DFT results

Calculations on a (001)-oriented film of AgMg2 (approximately 10 Å thick, with Cd on the outermost Mg sites) with PBEsol yield a calculated band gap of 0.00 eV.
Calculations on an ultrathin sheet of BN in #187 (2 monolayers) with PBE yield a calculated band gap of 4.46 eV. In the lab, BN (P-6m2) shows an optical gap of 6.1 eV (film, 1 layer, 10 K, deep-UV reflectance and photoluminescence).
Calculations on a tetragonal ZrO2(100) slab (thickness t = 9.0 Å) with HSE06@PBE yield a calculated band gap of 4.90 eV. In experiments on bulk ZrO2 (tetragonal, P42/nmc), the band gap is 5.8 eV.
With HSE06@PBE, we obtain for a GeSiO4(001) slab in #113 (thickness t = 16.7 Å) a calculated band gap of 2.87 eV.
With HSE06@PBE, we obtain for a TaAgS3(001) slab in #62 (thickness t = 6.1 Å) a calculated band gap of 1.59 eV.
Calculations on CrWSi4 in #65 with PBE yield a calculated band gap of 0.00 eV.
With PBE+D3(BJ), we obtain for an ultrathin sheet of BiSbTe3 in #11 (2 monolayers) a calculated band gap of 0.46 eV.
With PBE, we obtain for an Al3GaN4(100) slab in #31 (thickness t = 6.3 Å) a calculated band gap of 2.55 eV. In the lab, Al0.75Ga0.25N (alloy, wurtzite, P63mc) shows a band gap of 5.25 eV (film, 300 K, deep-UV photoluminescence).